DFT results

* SnAlGe2 (space group Pmm2, No. 25): DFT (PBEsol) volume 20.3 Å³ per atom
* VAsBr (space group Cmmm, No. 65), at 3 GPa: DFT (PBEsol) volume 19.9 Å³ per atom
* LaSn2 (space group Cmmm): DFT (PBEsol) volume 27.8 Å³ per atom
* ordered Hf0.25Zr0.5Ti0.25Si (space group Pmm2, No. 25), at 3 GPa: MACE-MPA-0 (machine-learned potential) volume 16.8 Å³ per atom
* ordered Mg0.5Hg0.25Zn0.25O (space group P4mm, No. 99): MACE-MPA-0 (machine-learned potential) volume 11.8 Å³ per atom
* NiFe (space group R-3m, No. 166), +0.5% biaxial strain in the (0001) plane: DFT (PBEsol) volume 10.8 Å³ per atom [measured: unstrained NiFe (P4/mmm): volume = 11.49 Å³/atom (diffraction)]
* Li3In (space group Fm-3m): DFT (PBEsol) (remark: doubtful) volume 17.7 Å³ per atom
* θ-CuGa2 (space group P4/mmm, No. 123): DFT (PBEsol) volume 15.1 Å³ per atom [measured: volume = 15.59 Å³/atom (diffraction)]
* LaBiGa2O6 (space group P-3m1, No. 164): DFT (PBEsol) volume 13.7 Å³ per atom
* Nb6AsP5 (space group C2, No. 5), +2% uniaxial strain along [100]: CHGNet 0.3.0 (machine-learned potential) volume 16.5 Å³ per atom
* chalcopyrite LiInSe2 (space group I-42d, No. 122): DFT (PBEsol) volume 25.8 Å³ per atom
* PtCu (space group P3m1, No. 156): PET-MAD-S 1.6 (machine-learned potential) volume 13.6 Å³ per atom